Calculated properties

FeIrSr2 in No. 160; r2SCAN+rVV10; D(EF) 0.56 per eV per atom
La2CuAl7 in P4mm; DFT (r2SCAN); absorptive part of the interband relative permittivity at 0.5 eV 96; absorptive part of the interband relative permittivity at 0.75 eV 51; absorptive part of the interband relative permittivity at 1 eV 50; absorptive part of the interband relative permittivity at 1.25 eV 40; absorptive part of the interband relative permittivity at 1.5 eV 31; absorptive part of the interband relative permittivity at 2 eV 28
Cl4KRb2Tl in No. 10; r2SCAN+rVV10; NN K–Cl separation 3.15 Å; NN Tl–Cl separation 3.19 Å; NN Rb–Cl separation 3.23 Å
AsBr4Tl in No. 15; r2SCAN+rVV10 shifted to the HSE06 gap; refractive index at 589 nm for light polarized along b 2.36; refractive index at 589 nm for light polarized at 13° to a 2.42; refractive index (589 nm, 45° from c) 2.89
Ac5Mo2O12 in No. 12; r2SCAN+U; Ac 6d PDOS per atom integrated over occupied states 1.0; normalized first moment of the occupied Ac 6d projected density of states about EF -3.84 eV; Ac 5f PDOS per atom integrated over occupied states 0.4; normalized first moment of the occupied Ac 5f projected density of states about EF -3.24 eV; Mo 4d PDOS per atom integrated over occupied states 3.6; normalized first moment of the occupied Mo 4d projected density of states about EF -4.74 eV
Mo3NbW2 in No. 65; DFT (r2SCAN); N(EF) with SOC 0.43 per eV per atom
MgPd2Bi in Fm-3m; DFT (r2SCAN); absorptive part of the interband relative permittivity at 3 eV 14; absorptive part of the interband relative permittivity at 5 eV 5.2
Ag4Cl3I in No. 121; r2SCAN+rVV10 shifted to the HSE06 gap; calculated absorption onset relative to the band gap 0.02 eV; photon energy hν at the 10 per micron onset of direct absorption 4.57 eV; direct absorption coefficient at 589 nm 0.00 per μm; ideal solar conversion efficiency of a 0.5 micron thick PV cell without phonon-assisted absorption 10.7 %
In5Sb in No. 65; DFT (r2SCAN); In 5s PDOS per atom integrated over occupied states 1.3; normalized first moment of the occupied In 5s projected density of states about EF -4.84 eV; In 5p PDOS per atom integrated over occupied states 1.7; normalized first moment of the occupied In 5p projected density of states about EF -3.31 eV; Sb 5s PDOS per atom integrated over occupied states 1.7; normalized first moment of the occupied Sb 5s projected density of states about EF -9.02 eV
Rb4S4Sn in No. 218; r2SCAN+rVV10; volume 33.6 Å3/atom [experiment: volume = 33.81 Å³/atom (294 K, diffraction)]
Ga2S3 (digallium trisulfide) in No. 8; r2SCAN+rVV10; C44 14.9 GPa; C55 14.8 GPa; C66 27.6 GPa; C15 -1.8 GPa; C25 -2.4 GPa; C35 6.4 GPa
Sc2MgAg in P4/mmm; DFT (r2SCAN); volume 21.4 Å3/atom